Cd2 Hg1 Se1 Te2 in P3m1 / HSE06+D3(BJ) / theoretical widest gap near the Fermi level 0.557 eV / theoretical gap between filled and empty levels 0.557 eV
GaSe in P63/mmc, (10-10) surface, 16.3 Å film / r2SCAN meta-GGA / work function 4.9 eV; vs experiment: GaSe (P-6m2): work function 5.2 eV (ultraviolet photoemission in ultrahigh vacuum)
TiO2(B) in C2/m, (100) surface, 11.6 Å film / Buckingham (force field) (remark: doubtful: a label or description may not fit the structure that was computed) / surface energy 1.8 J/m2; vs experiment: TiO2 (rutile, P42/mnm): mean surface energy 2.2 J/m² (calorimetry)
ordered In0.25Ga0.5Al0.25As in Cm / DFT-LDA / formation energy -0.3 eV/atom